Q: What does DFT (LDA) give for TiNbO4 (space group Cmmm)?
A: The V/N is 10.8 Å³/atom.

Q: What does CHGNet 0.3.0 (machine-learned potential) give for scandium telluride (ScTe) (space group P4/nmm) (remark: doubtful: it relaxed to a cell whose proportions differ from the given one's by over 8%)?
A: The V/N is 25.4 Å³/atom.
When ScTe (P63/mmc) is measured, the volume is 24.71 Å³/atom (293 K, diffraction).

Task: estimate the PBEsol+D3(BJ)+U result for strontium zinc oxide (SrZnO2) (space group R-3m) (under 3 GPa).
Answer: V/N 16.9 Å³/atom
In experiments on SrZnO2 (Pnma) at ambient pressure, the volume is 13.90 Å³/atom (diffraction).

Task: estimate the r2SCAN+D3(BJ) result for magnesium tin oxide (Mg2SnO4) (space group Imma).
Answer: V/N 11.3 Å³/atom

Q: What does DFT (LDA) give for intermetallic BaPt4Zn (space group F-43m)?
A: The V/N is 18.2 Å³/atom.

Task: estimate the rVV10 result for Pd2SiGeS6 (space group Cm).
Answer: V/N 21.6 Å³/atom

Q: What does DFT-HSE06 give for Cd5HgSe4Te2 (space group P3m1) (under uniaxial strain of +3% in the [11-20] direction)?
A: The V/N is 31.4 Å³/atom.

Task: estimate the HSE06+D3(BJ) result for indium telluride (In2Te5) (space group C2/m) (under uniaxial strain of +1.5% in the [010] direction).
Answer: V/N 31.9 Å³/atom
Measurements on unstrained In2Te5 (C2/c) find a volume of 35.19 Å³/atom (diffraction).